Simulation summary

| formula | symmetry | system | functional | remark | result | experimental value |
|---|---|---|---|---|---|---|
| SnHf$_3$Se$_8$ | P$\bar{3}$m1, No. 164 | under biaxial strain of +1.6% in the (0001) plane | PBE+D3(BJ) | - | DOS within ~0.4 eV of E$_F$ 0.195 states/eV per atom; E$_{strain}$ 4.605 meV atom⁻¹; mean in-plane stress σ$_∥$ (positive = tensile) 1.776 GPa | - |
| TaSbO$_5$ | P2/m, No. 10 | - | DFT-PBEsol | - | mass per unit volume 6.653 g cm⁻³; nearest-neighbor distance averaged over all atoms 1.929 Å; lattice parameter a 3.851 Å; lattice parameter b 3.813 Å; lattice constant c 13.03 Å; lattice angle β of the conventional cell 93.16 degrees | - |
| ordered AlSb$_{0.25}$As$_{0.75}$ | Amm2, No. 38 | - | DFT (LDA) | doubtful | effective mass of electrons 0.17 m0 | - |
| GeSi$_2$O$_6$ | C222, No. 21 | under biaxial strain of +1.2% in the (100) plane | MACE-MPA-0 (machine-learned potential) | - | E$_{strain}$ 2.358 meV atom⁻¹; mean in-plane stress σ$_∥$ (positive = tensile) 2.118 GPa | - |
| wurtzite BN | - | - | vdW-DF-C09 | - | cell volume per atom 6.0 Å³/atom | BN (F-43m): volume = 5.91 Å³/atom (diffraction) |
| Ge2SeTe | - | sheet, -2% uniaxial strain in its plane, at right angles to a shortest lattice vector | r2SCAN+rVV10 | - | ionization energy 4.33 eV | - |
| ordered Cd$_{0.5}$Zn$_{0.5}$O | P3m1, No. 156 | - | DFT-PBEsol | - | E$_{form}$ -1.21 eV atom⁻¹ | - |
| Co$_2$GeS$_2$Se | P2$_1$, No. 4 | under biaxial strain of -2.4% in the (010) plane | DFT-PBEsol | doubtful | E$_{strain}$ 20.90 meV atom⁻¹ | - |
| BiMgK | P4/nmm, No. 129 | - | DFT (r2SCAN) | - | E$_{form}$ -0.63 eV atom⁻¹ | - |
| Cd3ZnS2Se2 | R3m | +3% biaxial strain in the (11-20) plane | DFT-PBEsol | doubtful: the gap is so narrow that the bands may be inverted | harmonic mean of the directional hole effective masses 0.146 m0 | - |
| Sn$_2$CuAu | P$\bar{3}$m1, No. 164 | under uniaxial strain of +1.5% in the [1$\bar{1}$00] direction | DFT (r2SCAN) | - | computed E$_{gap}$ 0.00 eV | - |
| Si$_3$CGe$_2$ | P3m1, No. 156 | at 4 GPa | GFN1-xTB (tight binding) | - | computed E$_{gap}$ 0.00 eV | - |